Computed values

## Fe1 Mn2 Ni9 in P-3m1
GGA-PBEsol results
volume: 11 Å³/atom

## VSi2 in Cmcm
r2SCAN+rVV10 results
volume: 13 Å³/atom
experiment: VSi2 (P6422): volume 12.82 Å³/atom (diffraction)

## Hf1 Sb1 Ti1 in P4/nmm
GGA-PBEsol results
volume: 20 Å³/atom

## GaAl2As3 in I-4m2, -2.4% biaxial strain in the (110) plane
LDA results
volume: 22 Å³/atom

## Be3 Hg1 S3 Se1 in R3m
r²SCAN results
volume: 18 Å³/atom

## Au1 In1 Pd4 in C2/m, at 6 gigapascals
GGA-PBEsol results
volume: 15 Å³/atom

## LaYO2Se in I4mm
r²SCAN results
volume: 19 Å³/atom

## Au1 Ir3 Sr2 in R-3m
vdW-DF-cx results
volume: 19 Å³/atom

## rock-salt InAs, uniaxial strain ε = -1.5% along [110]
GGA-PBEsol results
volume: 22 Å³/atom
experiment: unstrained InAs (F-43m): volume 27.79 Å³/atom (diffraction)

## Al4 Bi3 Sb1 in P-43m
r²SCAN results
volume: 32 Å³/atom

## Co3 Fe3 Si3 Ta1 Ti2 in Imm2
r²SCAN results
volume: 12 Å³/atom

## Al1 Pd1 Pt2 in Fmmm
SOGGA results
volume: 14 Å³/atom